Band gap: theory against experiment

CsCl-type LaZn
- calculated, GGA-PBE: 0.00 eV
- calculated, PBE+D3(BJ): 0.00 eV
- calculated, GGA-PBEsol: 0.00 eV
- calculated, SCAN: 0.00 eV
- calculated, HSE: 0.00 eV
- measured: 0 eV (B2, a metal, no gap)

VAl10 (Fd-3m)
- calculated, r²SCAN: 0.00 eV
- measured: 0 eV (a metal, no gap)

CsCl-type TiRu
- calculated, DFT-LDA: 0.00 eV
- calculated, GGA-PBEsol: 0.00 eV
- calculated, GGA-PBE: 0.00 eV
- calculated, HSE: 0.00 eV
- calculated, GW (G0W0@PBEsol): 0.00 eV
- measured: 0 eV (B2, a metal, no gap)

double perovskite Ba2CoWO6
- calculated, GGA-PBEsol: 0.00 eV
- calculated, GW (G0W0@r2SCAN): 2.36 eV
- calculated, r²SCAN: 0.00 eV
- calculated, PBE0: 3.79 eV
- calculated, r2SCANh: 2.21 eV
- measured: 2.46 eV (powder, diffuse reflectance)

beta-Li3VO4
- calculated, HSE: 5.74 eV
- calculated, GW (G0W0@r2SCAN): 7.00 eV
- calculated, GGA-PBE: 3.93 eV
- calculated, r²SCAN: 4.45 eV
- calculated, DFT-LDA: 3.99 eV
- measured: 3.87 eV (optical gap, single crystal, UV-visible transmission edge)

cotunnite-type SnCl2 (Pnma)
- calculated, GGA-PBE: 3.13 eV
- calculated, GGA-PBEsol: 2.93 eV
- calculated, PBE0: 4.66 eV
- calculated, GW (G0W0@LDA): 3.96 eV
- calculated, DFT-LDA: 2.83 eV
- measured: 3.9 eV (300 K, diffuse reflectance)

CeOs2 (Fd-3m)
- calculated, r²SCAN: 0.00 eV
- calculated, HSE: 0.00 eV
- calculated, GGA-PBE: 0.00 eV
- measured: 0 eV (C15 (MgCu2 type), a metal, no gap)

claudetite II (As2O3)
- calculated, GW (G0W0@r2SCAN): 5.50 eV
- calculated, G0W0@r2SCAN, by G0W0 to which the spectrum is moved: 6.22 eV
- calculated, r2SCAN+D4: 3.68 eV
- calculated, HSE: 4.51 eV
- calculated, r²SCAN: 4.35 eV
- measured: 4.0 eV (monoclinic)

Li2PdO3 (C2/m)
- calculated, GGA-PBEsol: 1.49 eV
- calculated, GW (G0W0@r2SCAN): 3.14 eV
- calculated, GGA-PBE: 1.41 eV
- calculated, G0W0 with spin-orbit coupling: 3.14 eV
- calculated, HSE: 3.20 eV
- measured: 2.29 eV (UV-vis diffuse reflectance)

Cs3SnPSe7 (P-1)
- calculated, r2SCAN+rVV10: 1.86 eV
- calculated, HSE: 2.43 eV
- measured: 2.09 eV (triclinic)

rock-salt CaS (Fm-3m)
- calculated, GGA-PBE: 2.38 eV
- calculated, GW (G0W0@PBE): 4.10 eV
- calculated, GGA-PBEsol: 2.16 eV
- calculated, DFT-LDA: 2.02 eV
- calculated, GW (G0W0@r2SCAN): 4.42 eV
- measured: 4.43 eV (NaCl structure, 2 K, indirect, X-Gamma)

URhSi (Pnma)
- calculated, r²SCAN: 0.00 eV
- measured: 0 eV (a metal, no gap)